Computed values

compound  space group  case  theory  remark  result  experimental value
Nb2AlN  R-3m  -  BLYP  -  energy of formation -0.58 eV/atom  -
Sr3CuAg2As3  R32  ε_biax = -1% in the (10-10) plane  DFT (r2SCAN)  -  lowest optical phonon at the zone centre (negative if imaginary) 69.86 cm⁻¹  -
Ga2O3  R3m  -1.5% biaxial strain in the (0001) plane  BEEF-vdW  -  volume 10.5 Å³/atom  unstrained Ga2O3 (C2/m): volume 10.44 Å³/atom (273 K, diffraction)
ordered BaHf0.75Zr0.25O3  P4/mmm  -  M06-2X  -  calculated band gap 8.19 eV  -
AlBN2  Pmn21  ε_biax = -1% in the (001) plane  DFT (PBEsol)  -  energy relative to the unstrained cell 3.163 meV/atom; mean in-plane stress, positive in tension -6.223 GPa  -
CaYCdAg  F-43m  -  OFR2  -  calculated band gap 0.00 eV  -
CsAcSeTe  R3m  under uniaxial strain of -0.8% in the [0001] direction  DFT (r2SCAN)  without LO-TO splitting  top optical phonon 130 cm-1  -
HfW2Si6  C222  -  DFT (r2SCAN)  doubtful  phonon-limited resistivity at 300 K 60.9 μΩ cm  -
Rb2PdF5  P4/mmm  +2.4% biaxial strain parallel to (100), zero out-of-plane strain  r²SCAN+SOC  -  density of states within about 0.2 eV of the Fermi level 0.074 states/eV per atom; energy relative to the unstrained cell 5.709 meV/atom; mean in-plane stress, positive in tension 1.839 GPa  -
As4Se3  R-3m  under uniaxial strain of +1.5% in the [1-100] direction  rev-vdW-DF2  -  lowest optical phonon at the zone centre (negative if imaginary) 36.34 cm⁻¹  -
RhCuTe4  P2/m  under 8 GPa pressure  r²SCAN+SOC  -  density of states within about 0.2 eV of the Fermi level 0.418 states/eV per atom  -
ordered Mg0.5Cd0.5PtIn  P-4m2  ε_biax = -1% in the (001) plane  PET-OMAD-S (machine-learned potential)  -  energy relative to the unstrained cell 1.230 meV/atom; mean in-plane stress, positive in tension -0.927 GPa  -
BaRh2Ge2  I4/mmm  -  DFT (PBEsol)  -  resistivity from phonons at 300 K (in the basal plane) 28.25 μΩ cm; resistivity from phonons at 300 K (along c) 11.82 μΩ cm; electron-phonon coupling constant λ 0.182; electrons' mean free path at 300 K 14.92 nm  -
InAlPBi  P-4m2  -  DFT (LDA)  -  elastic constant C44 30.86 GPa; Poisson's ratio (Hill average) 0.312; longitudinal speed of sound in a polycrystal 3.941 km/s; transverse speed of sound in a polycrystal 2.061 km/s; elastic Debye temperature 227.7 K  -
Hf2SSe2Te  P3m1  -  HSE06+D3(BJ)  -  density of states within about 0.2 eV of the Fermi level 0.140 states/eV per atom; shear modulus (Hill average) 29.62 GPa; Young's modulus (Hill average) 71.27 GPa; elastic constant C11 115.6 GPa; elastic constant C12 18.49 GPa; elastic constant C13 13.47 GPa  -
ScGe  Cmcm  [001], [100] shear strain component = +4.5%  DFT (PBEsol)  -  calculated band gap 0.00 eV  -
TlHfS2Cl  P21/m  under uniaxial strain of +3% in the [010] direction  HISS  -  calculated smallest direct gap 2.624 eV  -
HfV3S6  R-3  -  DFT (r2SCAN)  -  hole mass (harmonic mean over directions) 2.309 m_e; highest zone-centre vibration of the computed cell 425.6 cm⁻¹  -
wurtzite InAs  P63mc  -4.5% biaxial strain in the (0001) plane  DFT (LDA)  -  energy relative to the unstrained cell 47.52 meV/atom; mean in-plane stress, positive in tension -6.494 GPa  -
ordered Mg0.5Hg0.5Te  P-4m2  -  WC  doubtful: it includes the strain energy of another functional's geometry  energy of mixing from HgTe and MgTe in the F-43m structure 14.58 meV/atom  -
Lu3S2  R-3m  -  DFT (PBEsol)  -  density of states within about 0.2 eV of the Fermi level 0.770 states/eV per atom; shear modulus (Hill average) 50.91 GPa; Young's modulus (Hill average) 127.5 GPa; elastic constant C11 153.9 GPa; elastic constant C12 36.59 GPa; elastic constant C13 61.86 GPa  -
CrCdAlF6  P312  -  TASK  -  hole mass (harmonic mean over directions) 1.728 m_e; largest spin moment on one atom 3.045 μB  -
SrRhAl4Si2  P4/mmm  -  DFT (LDA)  -  volume 17.7 Å³/atom  -
In3GaAl2N6  P3m1  -  AM05  -  mean electron mass 0.12 m_e  -